Formula	Space group	Case	Method	Calculated band gap [eV]	experiment
W2CuNi	P4/mmm	-	HSE06 hybrid DFT	0.00	-
InK2O4Sc	P2/m	-	GW (G₀W₀@HSE06)	5.23	-
CuRuTi4	P4/mmm	-	optPBE-vdW	0.00	-
SSe3Sr6Te2	C2/m	on the lattice of Ba6SSe3Te2	PBE0+SOC	3.33	-
S3Se3Sn2V	R3	+1.2% biaxial strain in the (0001) plane	HSE06+D3(BJ)	0.00	-
HfTiNbN3	I4mm	-	sX-LDA	0.00	-
tungsten diphosphide	Cmc21	+2% biaxial strain in the (100) plane	HSEsol+SOC	0.00	unstrained WP2 (Cmc21): band gap = 0 eV (a metal, no gap)
K2Pb2Se3	C2/m	-	DD-PBE0	2.03	-